Simulation summary

1. SrZnO2 (strontium zincate) [P3121]: vdW-DF-cx cell volume per atom 15.3 Å³/atom [lab value: SrZnO2 (Pnma): volume 13.90 Å³/atom (diffraction)]